| Compound | Symmetry | Functional | V/N [A^3/atom] | observed |
|---|---|---|---|---|
| Al3GaSeTe3 | Immm | SevenNet-l3i5 (machine-learned potential) | 24.1 | - |
| MoW2 | Fmmm | PET-OMAD-S (machine-learned potential) | 15.6 | - |
| O4SnTi | Cmmm | PBE | 11.6 | - |
| double perovskite BiCl6Cs2In | - | PET-OMat-S (machine-learned potential) | 37.9 | - |
| beta-Si3N4 | P63/m | MACE-MPA-0 (machine-learned potential) | 10.6 | volume 10.42 Å³/atom (diffraction) |
| AlGaInO6Sc | R3 | rVV10 | 11.0 | - |
| Al6CoNiRu4 | Cmmm | SevenNet-0 (machine-learned potential) | 13.1 | - |
| L21 Co2GaMn | - | MACE-MPA-0 (machine-learned potential) | 11.8 | - |
| cubic CeO2 | - | PBE | 13.6 | volume 13.18 Å³/atom (298 K, diffraction) |
| MgSeSrTe | R3m | MACE-MPA-0 (machine-learned potential) | 28.7 | - |
| Li5O6Re | C2/m | SevenNet-0 (machine-learned potential) | 9.0 | volume 8.70 Å³/atom (diffraction) |
| rock-salt CaSe | Fm-3m | LDA | 24.4 | - |